How well do first-principles methods describe MgCr2O4 (Fd-3m)?

Bulk modulus
- calculated, r²SCAN+U: 187 GPa
- calculated, r2SCAN: 188 GPa
- calculated, r²SCAN+U+rVV10: 191 GPa
- calculated, HSE06: 191.2 GPa
- calculated, r²SCAN+rVV10: 192 GPa
- calculated, PBEsol: 183 GPa
- calculated, PBE: 170 GPa
- expt.: 198.2 GPa (powder, synchrotron XRD in diamond-anvil cell to 10 GPa)
- expt.: 182.5 GPa (normal spinel, literature compression study)
- expt.: 189 GPa (spinel)
- expt.: 189.6 GPa (with its pressure derivative fixed at 4, by X-ray diffraction, on a single crystal)

Curie-Weiss temperature
- calculated, r2SCAN: -196 K
- expt.: -350 K

Lattice constant a
- calculated, r²SCAN0: 8.294 Å
- calculated, LDA: 8.191 Å
- calculated, r²SCAN+D4: 8.416 Å
- calculated, PBE: 8.387 Å
- calculated, r2SCAN: 8.332 Å
- calculated, PBE+U: 8.433 Å
- calculated, BLYP: 8.46 Å
- calculated, PBEsol: 8.291 Å
- calculated, rVV10: 8.413 Å
- calculated, rev-vdW-DF2: 8.342 Å
- calculated, HSE06: 8.323 Å
- calculated, vdW-DF2: 8.51 Å
- calculated, PBE0: 8.323 Å
- calculated, MS2: 8.328 Å
- expt.: 8.32 Å (H1_1 (spinel type), diffraction)
- expt.: 8.333 Å (picrochromite, spinel, 299 K, X-ray diffraction)

Thermal expansion at 300 K
- calculated, PET-OMat, quasi-harmonic to first order, on a structure that the potential relaxed and DFT didn't, by a learned potential: 5.8 10⁻⁶/K
- calculated, r²SCAN+U: 4.8 10⁻⁶/K
- calculated, r2SCAN: 4.7 10⁻⁶/K
- calculated, r²SCAN, quasi-harmonic to first order: 4.6 10⁻⁶/K
- calculated, r²SCAN+U, quasi-harmonic to first order: 4.8 10⁻⁶/K
- expt.: 7.9 10⁻⁶/K (spinel)
- expt.: 6.9 10⁻⁶/K
- expt.: 7.2 10⁻⁶/K (spinel, mean value)
- expt.: 7.16 10⁻⁶/K (298 to 773 K)

Density
- calculated, r²SCAN+U: 4.39 g/cm³
- calculated, r²SCAN+rVV10: 4.45 g/cm³
- calculated, PBEsol: 4.48 g/cm³
- calculated, r²SCAN+U+rVV10: 4.43 g/cm³
- calculated, r2SCAN: 4.42 g/cm³
- calculated, HSE06: 4.43 g/cm³
- calculated, PBE: 4.33 g/cm³
- expt.: 4.2 g/cm³ (magnesiochromite, specific gravity of mineral)
- expt.: 4.414 g/cm³ (magnesiochromite)
- expt.: 4.39 g/cm³ (magnesiochromite (spinel))

Highest zone-center phonon (calculated without LO-TO splitting)
- calculated, r²SCAN+U: 682 cm⁻¹
- calculated, PBEsol+U: 661 cm⁻¹
- expt.: 684 cm⁻¹ (single crystal, Raman)

Static dielectric constant
- calculated, PBEsol+U: 9.26
- calculated, r²SCAN+U, with HSE06's ε∞: 8.7
- expt.: 10 (spinel)